Calculated properties

According to PET-MAD-S 1.6 (machine-learned potential), Zn4AgHf (space group P4/mmm) has a volume of 16 Å³/atom.

At the DFT (LDA) level, Al3RhPd2 (space group P-3m1) shows a volume of 13 Å³/atom.

According to TM, TiCaF6 (space group Fm-3m) has a volume of 18 Å³/atom. As measured, TiCaF6 (R-3m) has a volume of 16.99 Å³/atom (diffraction).

At the DFT-PBEsol level, ordered PbS0.6Se0.4 (space group C2/m) shows a volume of 27 Å³/atom.

According to TPSS, WC-type MoP has a volume of 14 Å³/atom. Measurements on it find a volume of 14.35 Å³/atom (diffraction).

According to r2SCAN+SOC, Pd2Ta3 (space group I4/mmm) has a volume of 17 Å³/atom.

According to LAK, PdCa2Si (space group Amm2) has a volume of 25 Å³/atom.

At the MACE-MPA-0 (machine-learned potential) level, Ca3IrAl3Si2 (space group P-62m) shows a volume of 20 Å³/atom.